Calculated properties

CdZnIn4Se4S4 [Pm, monoclinic] / r2SCAN+rVV10 / shear modulus: 18 GPa / Young's modulus: 48 GPa
wurtzite zinc telluride / r2SCAN+rVV10 / volume: 28.2 Å³/atom; vs experiment: volume 27.59 Å³/atom (diffraction)
C40 niobium disilicide, slab: large / r2SCAN (remark: +1.10 eV and +0.81 eV on other faces) / adsorption energy of H less that of N by r2SCAN: 1.55 eV
KMn5Ge3 [P4/nmm, tetragonal] / r2SCAN / shear modulus: 27 GPa / Young's modulus: 60 GPa
MnAl [Pnma] / r2SCAN / volume: 14.0 Å³/atom
KSr2ZrCu3Zn [P3m1, trigonal] / r2SCAN+rVV10 / energy of formation: -0.10 eV/atom
TaMnGa2Al4 [P4/mmm, tetragonal] / r2SCAN / energy of formation: -0.25 eV/atom
Na6O(SO4)2 [Fm-3m, cubic] / r2SCAN+rVV10 / volume: 12.9 Å³/atom
Ca3Ta4O12F2 [R-3m] / DD-r2SCANH with spin-orbit coupling / excess of the least direct gap over the band gap by DD-r2SCANH: 0.22 eV
Ba3CaMgSi2N6 [Fdd2, orthorhombic] / r2SCAN / bulk modulus: 83 GPa
Ti2MoSi [F-43m, cubic] / r2SCAN / net moment: 0.05 μB/atom
Rh3Al2 [I4/mmm, tetragonal] / r2SCAN / density: 8.99 g/cm³ / cohesive energy: 5.59 eV/atom / states at Fermi level: 0.557 per eV per atom
BiCu2SbSe2S2 [Pmn21, orthorhombic] / HSE06 / calculated band gap: 1.36 eV
NaCa3Mn6O16 [Cm, monoclinic], neutral O vacancy (V_O) / r2SCAN / change of the net moment by a vacancy: 2 μB
magnesium niobate [P-31m, trigonal] / r2SCAN / density: 4.87 g/cm³ / energy above competing phases: 106 meV/atom / cohesive energy: 6.38 eV/atom; vs experiment: MgNb2O6 (magnocolumbite, Pbcn): density 4.99 g/cm³
TiFeCoAl(331) slab [F-43m, cubic], non-spin-polarized / r2SCAN (remark: may be polar) / surface energy: 3.27 J/m2